Calculated properties

PBEsol run on Hf-Sn compound Hf2Sn in I4/mmm, #139 finished: density of states within about 0.4 eV of the Fermi energy = 0.635 states/eV per atom
MACE-MPA-0 (machine-learned potential) run on Nb2CrIr in P4/mmm finished: Voigt–Reuss–Hill shear modulus = 48.77 GPa, VRH-averaged elastic modulus E = 136.8 GPa, elastic stiffness coefficient c11 = 276.5 GPa, elastic stiffness coefficient c12 = 202.2 GPa, elastic stiffness coefficient c13 = 209.1 GPa, elastic stiffness coefficient c33 = 323.0 GPa
PBEsol run on CsZnAs (cesium zinc arsenide) in P6_3/mmc, #194 finished: enthalpy of formation = -0.42 eV/atom
r2SCAN run on BaSrCd2Bi2H2 in P4mm, #99, 1 + 1 superlattice (remark: doubtful) finished: extinction coefficient κ (λ = 589 nm) = 1.254
r2SCAN run on Ti-Fe-Rh compound Ti2FeRh in Fm-3m, #225 finished: calculated band gap Eg = 0.00 eV
EAM (force field) run on Al-Ag compound AlAg in P-6m2, #187, 1 + 1 superlattice (remark: doubtful: it relaxed to a cell whose proportions differ from the given one's by over 8%) finished: Voigt–Reuss–Hill shear modulus = 31.08 GPa, VRH-averaged elastic modulus E = 85.05 GPa, Hill-averaged Poisson ratio = 0.368, polycrystalline P-wave velocity = 4.735 km/s, transverse acoustic velocity vT in polycrystalline form = 2.163 km/s, Debye temperature derived from elastic moduli = 283.1 K
r2SCAN run on Ag-Au-Cu compound AgAuCu4 in Amm2, #38, 1 + 1 superlattice finished: density of states within about 0.4 eV of the Fermi energy = 0.268 states/eV per atom
PBEsol+SOC run on Ce2O3 (cerium sesquioxide) in P-3m1, #164 finished: calculated band gap Eg = 0.00 eV [experiment: band gap = 2.4 eV (optical measurement)]
r2SCAN run on Mg2Zn2S2SeTe in Pm, #6, 2 + 2 superlattice finished: hole conductivity effective mass (directional harmonic mean) = 0.577 mₑ
HSE06 run on Cu-Ir-Al compound CuIrAl4 in P4/mmm, #123, 1 + 1 superlattice finished: average volume per atom = 16.5 A^3/atom
PBEsol run on Co2CuPtNi2Si6 in Pm, #6, 1 + 1 superlattice finished: average volume per atom = 13.1 A^3/atom
PBEsol run on SrEuCa2Mg2P2As2 in Cm, #8, 1 + 1 superlattice finished: average volume per atom = 24.8 A^3/atom
r2SCAN run on Cr4AsP in P4/mmm, 1 + 1 superlattice (remark: not the ground state) finished: magnetization M = 2.19 μB/atom
SCAN+rVV10 run on Sb3S2 in R-3m, #166 (remark: doubtful: it includes the strain energy of another functional's geometry) finished: enthalpy of formation = -0.09 eV/atom
PBEsol run on Cr-Co-Cu-In compound CrCoCuIn in P4/mmm, #123, 2 + 2 superlattice finished: magnetization M = 0.88 μB/atom
vdW-DF-C09 run on K2FeRuO6 (potassium iron ruthenium oxide) in Fm-3m, #225, 1 + 1 superlattice finished: density of states within about 0.4 eV of the Fermi energy = 0.492 states/eV per atom, spin polarisation near the Fermi level = 6.99 %, maximum spin magnetic moment on a single atom = 3.362 Bohr magnetons